Computed values

Q: What does GGA-PBEsol give for the (100) surface plane of Ba₂CdSb₂ [Cmc2₁] (7.3 Å thin film)?
A: The CBM depth below vacuum is 3.26 eV.

Task: estimate the HSE result for TiVO₄ [P2₁/m].
Answer: volume 15.9 Å³/atom

Task: estimate the r²SCAN result for CaHgSn [P6₃mc].
Answer: volume 26.3 Å³/atom

Task: estimate the r²SCAN result for Ti4Ga2Sn5Ge [Cm].
Answer: calculated band gap 0.00 eV

Q: What does HISS give for an isolated sheet of GeAsSe [C2/m] (5-layer-thick film)?
A: The calculated smallest direct gap is 1.649 eV.

Q: What does MS-PBEl give for the (101̄1) surface plane of yttrium disilicide [P6/mmm] (13.1 Å thin film)?
A: The work function Φ is 3.90 eV.
As measured, YSi2 (phase not stated) has a work function of 3.26 eV.

Q: What does HSE give for a copper-for-cadmium substitution (Cu_{Cd}) (site 2 of 2) in ordered Cd₀.₂₅Zn₀.₇₅O [Pm] (1 in every 4 substituted)?
A: The calculated widest DOS gap near the Fermi level EF is 1.991 eV, the calculated occupied-unoccupied gap is 1.991 eV, the total spin moment per cell is 1 μB and the largest local magnetic moment (spin contribution) is 0.763 μB.
In the lab, Cd0.25Zn0.75O (alloy, P63mc) shows a band gap of 2.46 eV (film, near-band-edge luminescence).

Q: What does r²SCAN+rVV10 give for Ba2GeO2Te2 [P21/m]?
A: The calculated widest DOS gap near the Fermi level EF is 1.166 eV and the calculated occupied-unoccupied gap is 1.166 eV.

Task: estimate the r²SCAN result for a germanium-for-indium substitution (Ge_{In}) in damiaoite (PtIn₂) (1 in every 16 substituted).
Answer: D(E) averaged from about 0.4 eV below to about 0.4 eV above EF 0.401 states/eV per atom

Q: What does r²SCAN give for YMn₃AlGa₃O₁₂ [R3̄] (remark: not the ground state)?
A: The bulk modulus is 224 GPa.

Q: What does HSE give for K₃InBr₄ [I4/mmm]?
A: The calculated band gap is 3.26 eV.

Task: estimate the TM result for the (001) surface of ZnTiO3 [P-1] (10.0 Å film).
Answer: calculated smallest direct gap 3.248 eV
When bulk ZnTiO3 (R-3) is measured, the band gap is 3.1 eV.

Q: What does r²SCAN+SOC give for neutral tellurium on the sulfur site (Te_{S}) (site 1 of 2) in a sheet of In₄S₂Se₃Te (calculated in a cell of 20 atoms) (remark: doubtful)?
A: The CBM depth below vacuum is 5.28 eV.

Q: What does r²SCAN+D3(BJ) give for the (100) surface plane of ordered CdSe₀.₈Te₀.₂ [I4̄] (4.9 Å thin film)?
A: The E_surf is 0.63 J/m2.

Task: estimate the r²SCAN result for the (112̄0) surface plane of Co₄ZnGa₃ [R3̄m] (8.0 Å thin film) (remark: doubtful: the cells may be in different spin or electronic states, so their differences needn't come from the stated change).
Answer: E_surf 1.97 J/m2

Task: estimate the r²SCAN result for HfZr₂Ru₃Co₃Al₃ [Imm2].
Answer: Debye temperature from elastic wave velocities 482.7 K